Calculations on trivanadium pentoxide (P2/c) with r²SCAN+U yield a bulk modulus of 210 GPa. When it is measured, the bulk modulus is 269 GPa (single crystal, isothermal, linear PV fit, diamond anvil cell XRD).
With strained cells' levels (r²SCAN, without spin-orbit coupling), we obtain for CuInSiS$_{4}$ (I$\bar{4}$) a valence-band deformation potential of 0.8 eV.
Calculations on Hf$_{2}$NiGa$_{3}$ (R$\bar{3}$m) with r2SCAN meta-GGA yield a largest local moment of 0.47 Bohr magnetons, a spontaneous magnetization of 0.00 T, an absolute value of the spin polarization at E$_{F}$ of 0.00 % and a magnetic energy difference ΔE = E$_{other}$ − E$_{FM}$ (lowest-energy other order) of -9 meV per magnetic atom.
With r2SCAN meta-GGA, we obtain for MgIn2O4 (Imma) a κ$_{L}$ along the highest-κ direction at 300 K (r2SCAN, BTE) of 21.55 W/mK.
Calculations on β-Ga2O3 (C2/m) with r²SCANh yield an electronic contribution to the dielectric constant of 3.61, a frequency of the lowest-lying optic mode at the zone centre of 113 cm⁻¹ and a maximum phonon frequency ω$_{max}$ at Γ (with NAC) of 807 cm⁻¹. As measured, it has an electronic permittivity of 3.57 (β).
Calculations on orthorhombic distrontium germanide with r²SCAN+rVV10 yield a volume of 33.1 Å³ per atom. Experiment gives it a volume of 33.67 Å³/atom (diffraction).
Calculations on CuZn$_{2}$AlSe$_{4}$ (I$\bar{4}$2m) with DD-r²SCANH with spin-orbit coupling yield a theoretical band-gap energy of 2.51 eV.
Calculations on Ag$_{2}$ZnIn$_{2}$S$_{5}$ (C222$_{1}$) (temperature: 300, mass of: Ag, mass: 27.0) with Boltzmann equation in r²SCAN, with Ag's mass set to 27 yield a wave-like tunneling fraction of the lattice thermal conductivity at 300 K from the Boltzmann transport equation in r2SCAN with the mass of one element altered of 12.13 %, a four-phonon contribution to the total scattering rate of heat-carrying phonons at 300 K with one element's mass modified (BTE, r2SCAN) of 30.4 %, a mean free path Λ$_{50}$ at which the normalized cumulative κ$_{lat}$ reaches 0.5 (r²SCAN BTE, one element's mass modified, T = 300 K) of 58.3 nm, a BTE-calculated LTC along the a axis at 300 K using r2SCAN with one element assigned a different mass of 2.14 W/mK, a r2SCAN lattice thermal conductivity κ$_{lat}$ in the b direction at 300 K from the Boltzmann transport equation with one element's mass altered of 2.01 W/mK and a κ$_{L}$ along c at 300 K (r2SCAN BTE, mass of one atomic species changed) of 2.26 W/mK.
Calculations on tetragonal PbTiO3 (P4mm) with HSE06 hybrid DFT yield a theoretical band-gap energy of 3.06 eV.
Calculations on clinoenstatite (magnesium metasilicate) (P2$_{1}$/c) with HSE06 hybrid DFT yield a theoretical minimum direct band gap of 6.75 eV. Experimentally, MgSiO3 (enstatite, Pbca) has a band gap of 8.8 eV (300 K, normal-incidence specular reflectance).
With Boltzmann equation in r²SCAN, we obtain for Ho$_{2}$C$_{2}$Te (C2/c) a fraction of the phonon thermal conductivity carried by interband tunneling at 300 K (r2SCAN BTE) of 6.00 % and a r2SCAN average phonon linewidth-to-frequency ratio at 300 K of 2.7 %.
With r2SCAN meta-GGA, we obtain for Sc2RuIn (Fm-3m) a formation energy of -0.51 eV per atom.